Crystal, Space group, System, measured, Method, Remark, Result
KBICl3, P21, -, -, DFT-r2SCAN, -, magnetization M 0.00 μB per atom
Ba2Ca2Ti2O7(O2), Pc, -, -, DFT-r2SCAN, -, enthalpy of formation -3.09 eV/atom
LuCCl, C2/m, compare: mixture, -, DFT (LDA), -, band gap calculated within the local density approximation 0.00 eV
BaTa2O3(AsO4)2, R32, -, -, DFT-r2SCAN, -, electronic part of the relative permittivity at the r²SCAN level 3.81
Hf2MoPd intermetallic, Fm-3m, (110) face, -, r²SCAN+rVV10, -, γ_surf 2.50 J m⁻²
Ca defect in 3e16 cm⁻³ doped Ga20In16N36 of thickness 400 nm, -, -, -, drift-diffusion with HSE06 capture coefficients and PBE+U band edges corrected to HSE06, -, Voc 1.43 V
MgGa2Se4 (magnesium gallium selenide), I-42m, -, -, HSE06+D3, -, enthalpy of formation -0.90 eV/atom
β-PtO2, Pnnm, -, -, DFT-r2SCAN, -, V/N 10.7 Å³ per atom
LaNiSn intermetallic, Pnma, "(210) face, without spin polarization", -, DFT-r2SCAN, -, γ_surf 1.01 J m⁻²
potassium nickel sulfide (KNi2S2), I4/mmm, (101) face, -, DFT-PBE, -, electron work function 4.22 eV
"Si: silicon with 2 N, 1 Si and 1 H added, in charge state +1, structure db4aa7", -, -, -, DFT-r2SCAN, -, energy change from the start -1.24 eV
platinum aluminum silicide (PtAlSi), F-43m, -, -, DFT-r2SCAN, -, V/N 16.2 Å³ per atom
Na4SnS4 (sodium orthothiostannate), P-421c, -, -, r²SCAN+rVV10, -, V/N 23.2 Å³ per atom
Th3RuIr2Sn3, P-62m, -, -, DFT-r2SCAN, -, enthalpy of formation -0.90 eV/atom
beryllium indium fluoride (BeInF5), P-1, -, -, r²SCAN+rVV10, -, electron effective mass 0.69 mₑ
NaLa8H8S6, R-3m, -, -, DFT-r2SCAN, -, computed band gap 0.00 eV
Si–VO pair (threefold O site) in 4-nm-thick HfO2 on 3-nm-thick SiO2, -, -, -, DFT-HSE06, -, Eb 0.987 eV
ZrSnBr6, R-3, start: r²SCAN, -, GW (G₀W₀@r²SCAN), -, computed band gap 3.00 eV
Ca5Pt2Bi, I4/mcm, interstitial H, -, DFT-r2SCAN, -, binding energy of a single interstitial H atom 0.93 eV; lattice volume expansion due to a single hydrogen interstitial -7.0 Å3; change in the cell's net magnetic moment due to a single hydrogen interstitial 0.00 Bohr magnetons
PdS6Cl2 (010), Cmce, -, -, band alignment in G0W0 (on r²SCAN's bands), -, "E_vac − E_VBM (G0W0, lowest-energy surface) 7.62 eV; E_vac − E_CBM (G_0W_0) 5.63 eV"
"beryllium-doped GaP containing 40 mol% GaAs, with a dopant concentration of 10^19.24 cm⁻³, after growth in 10^−2 bar of hydrogen at 1000 °C and anion share 0.65 followed by annealing at 500 °C", -, -, -, HSE (33% exact exchange) defect energies in mass action, "in holes, at the solubility limit", log₁₀ of the upper limit on doping in cm⁻³ 19.52
chalcopyrite AgInS2, I-42d, -, volume 24.16 Å³/atom (diffraction), DFT-r2SCAN, -, V/N 24.6 Å³ per atom
Cd recoil in AlAs under −2.5% strain, -, -, -, PBEsol with the dimer method, -, activation energy for return 0.416 eV
samarium osmium silicide (SmOsSi3), I4mm, -, -, DFT-r2SCAN, -, enthalpy of formation -0.65 eV/atom
phosphorus–beryllium complex in Al6Ga30N36, -, -, -, VASP (HSE06 on PBE+U geometries), -, defect energy level relative to the valence band maximum 1.332 eV; DLTS peak position 643 K; energy of the luminescence band 1.88 eV; radiative electron capture coefficient 0.986 10⁻¹³ cm³/s
Na3BO3 (trisodium orthoborate), P21/c, gap: HSE06, -, "the Bethe-Salpeter equation (on r²SCAN's bands, from HSE06's gap)", -, first optically allowed excitonic transition energy (using the HSE06 bandgap) 5.02 eV
"germanium–silicon with 35% silicon content, doped with indium to 10^19.5 atoms/cm³ and tin to 10^20 atoms/cm³ and grown at 550 °C in a hydrogen ambient of 10^0 bar", -, -, -, VASP (PBEsol with hybrid band edges), "in holes, at the solubility limit", log₁₀ of the upper limit on doping in cm⁻³ 17.07
Gd2Ni2Pb intermetallic, Cmmm, -, -, DFT-r2SCAN, -, volumetric mass density 10.03 g/cm^3; energy above the convex hull of competing phases 27 meV atom⁻¹; cohesive energy 4.51 eV/atom; DOS at EF 0.66 per eV per atom
calcium copper silicide (Ca2CuSi), Amm2, -, -, DFT-r2SCAN, -, magnetization M 0.00 μB per atom
yttrium magnesium indium oxide (Y10Mg11In12O44), P-1, -, -, DFT-r2SCAN, -, magnetization M 0.00 μB per atom
BiCd2O2(PO4), P212121, -, -, "a hybrid's calculation of manganese's light (HSE06 ΔSCF on r²SCAN+U's structure, scaled to measurement)", -, Eem(Mn²⁺) 1.68 eV
Y5Sn3 intermetallic, P63/mcm, (11-20) face, -, DFT-r2SCAN, -, γ_surf 1.32 J m⁻²